Simulation summary

F10Mn3Ni2 in C2/m by r2SCAN+U -> site magnetic moment (max.) 4.26 μB, saturation magnetisation μ_0M_s 0.71 T, FM stabilisation energy against the most favourable competing order -31 meV per magnetic atom
PrScSi in I4/mmm by PBE (remark: 4f moments left out) -> site magnetic moment (max.) 0.19 μB, saturation magnetisation μ_0M_s 0.11 T, abs((N_↑ − N_↓)/(N_↑ + N_↓)) at EF 17 %, FM stabilisation energy against the most favourable competing order 2 meV per magnetic atom
CuNi3 in R-3m by r²SCAN -> site magnetic moment (max.) 0.64 μB, saturation magnetisation μ_0M_s 0.47 T, abs((N_↑ − N_↓)/(N_↑ + N_↓)) at EF 63 %, FM stabilisation energy against the most favourable competing order 17 meV per magnetic atom
Ag3F8 in P-1 by r²SCAN -> site magnetic moment (max.) 0.53 μB, saturation magnetisation μ_0M_s 0.00 T, FM stabilisation energy against the most favourable competing order -8 meV per magnetic atom
Li2Ni3F8 in P63mc by r2SCAN+U (remark: the magnetic order is undecided) -> site magnetic moment (max.) 1.74 μB, saturation magnetisation μ_0M_s 0.00 T, FM stabilisation energy against the most favourable competing order 0.0 meV per magnetic atom
ClCo2O5Se in P21/m by r2SCAN+U -> site magnetic moment (max.) 2.57 μB, saturation magnetisation μ_0M_s 0.00 T, FM stabilisation energy against the most favourable competing order -19 meV per magnetic atom
CsMnO2 in I-42d by r²SCAN -> site magnetic moment (max.) 3.23 μB, saturation magnetisation μ_0M_s 0.62 T, abs((N_↑ − N_↓)/(N_↑ + N_↓)) at EF 100 %, FM stabilisation energy against the most favourable competing order 44 meV per magnetic atom
FeGa2MnNi4 in R-3m by r²SCAN -> site magnetic moment (max.) 3.69 μB, saturation magnetisation μ_0M_s 1.06 T, abs((N_↑ − N_↓)/(N_↑ + N_↓)) at EF 47 %, FM stabilisation energy against the most favourable competing order 49 meV per magnetic atom
Mn2NiPd in P4/mmm by PBE -> site magnetic moment (max.) 3.48 μB, saturation magnetisation μ_0M_s 0.00 T, abs((N_↑ − N_↓)/(N_↑ + N_↓)) at EF 0.0 %, FM stabilisation energy against the most favourable competing order -293 meV per magnetic atom
Li3MgNi4O8 in R-3m by r²SCAN -> site magnetic moment (max.) 1.65 μB, saturation magnetisation μ_0M_s 0.43 T, abs((N_↑ − N_↓)/(N_↑ + N_↓)) at EF 100 %, FM stabilisation energy against the most favourable competing order 5 meV per magnetic atom
HfAuCd in P-62m by r²SCAN -> site magnetic moment (max.) 0.20 μB, saturation magnetisation μ_0M_s 0.08 T, abs((N_↑ − N_↓)/(N_↑ + N_↓)) at EF 41 %, FM stabilisation energy against the most favourable competing order 6 meV per magnetic atom
CoMg3O4 in I4/mmm by r2SCAN+U -> site magnetic moment (max.) 2.58 μB, saturation magnetisation μ_0M_s 0.00 T, FM stabilisation energy against the most favourable competing order -66 meV per magnetic atom
Mn3Co7Ni2Ge4 in R-3m by r²SCAN -> site magnetic moment (max.) 3.40 μB, saturation magnetisation μ_0M_s 1.27 T, abs((N_↑ − N_↓)/(N_↑ + N_↓)) at EF 21 %, FM stabilisation energy against the most favourable competing order 70.8 meV per magnetic atom
Fe8N7 in R-3m by r²SCAN -> site magnetic moment (max.) 3.18 μB, saturation magnetisation μ_0M_s 0.00 T, abs((N_↑ − N_↓)/(N_↑ + N_↓)) at EF 0.0 %, FM stabilisation energy against the most favourable competing order -450.6 meV per magnetic atom
Cu2O7P2 in C2/m by r²SCAN -> site magnetic moment (max.) 0.68 μB, saturation magnetisation μ_0M_s 0.00 T, FM stabilisation energy against the most favourable competing order -26.6 meV per magnetic atom
MnVO4 in I41md by r²SCAN -> site magnetic moment (max.) 2.62 μB
Mn2Si2U in I4/mmm by r²SCAN -> site magnetic moment (max.) 3.13 μB, saturation magnetisation μ_0M_s 0.00 T, abs((N_↑ − N_↓)/(N_↑ + N_↓)) at EF 0.0 %, FM stabilisation energy against the most favourable competing order -90 meV per magnetic atom
CsRhF7 in C2/m by r²SCAN -> site magnetic moment (max.) 1.05 μB, saturation magnetisation μ_0M_s 0.22 T, FM stabilisation energy against the most favourable competing order 0.0 meV per magnetic atom
Cl6MoRbV in P3m1 by r2SCAN+U -> site magnetic moment (max.) 2.52 μB, saturation magnetisation μ_0M_s 0.25 T
NdMnGe in P4/nmm by r²SCAN (remark: 4f moments left out) -> site magnetic moment (max.) 3.90 μB, saturation magnetisation μ_0M_s 0.00 T, abs((N_↑ − N_↓)/(N_↑ + N_↓)) at EF 0.0 %, FM stabilisation energy against the most favourable competing order -171 meV per magnetic atom; vs experimental value: ordered moment 3.17 μB (for Mn, 2 K, neutron powder diffraction)
NiO2Pt in R-3m by r²SCAN -> site magnetic moment (max.) 1.11 μB, saturation magnetisation μ_0M_s 0.28 T, abs((N_↑ − N_↓)/(N_↑ + N_↓)) at EF 79 %, FM stabilisation energy against the most favourable competing order 25 meV per magnetic atom
L10 CoPt in P4/mmm by r²SCAN -> site magnetic moment (max.) 2.20 μB, saturation magnetisation μ_0M_s 1.07 T, abs((N_↑ − N_↓)/(N_↑ + N_↓)) at EF 59 %, FM stabilisation energy against the most favourable competing order 25 meV per magnetic atom; vs experimental value: ordered moment 1.7 μB (for Co, on a powder), net moment 1.2 μB/atom
orthorhombic Cl4CoLi2 spinel by r2SCAN+rVV10 -> site magnetic moment (max.) 2.60 μB, saturation magnetisation μ_0M_s 0.00 T, FM stabilisation energy against the most favourable competing order -3 meV per magnetic atom; vs experimental value: Cl4CoLi2 (Cmmm): ordered moment 2.1 μB (for Co, 1.5 K, zero-field neutron powder diffraction), saturation moment per atom 0.34 μB (powder, in a saturating field, 2.5 K, SQUID magnetisation at 70 kOe)
CoFe2Y in R-3m by r²SCAN -> site magnetic moment (max.) 2.76 μB, saturation magnetisation μ_0M_s 1.12 T, abs((N_↑ − N_↓)/(N_↑ + N_↓)) at EF 18 %, FM stabilisation energy against the most favourable competing order 98 meV per magnetic atom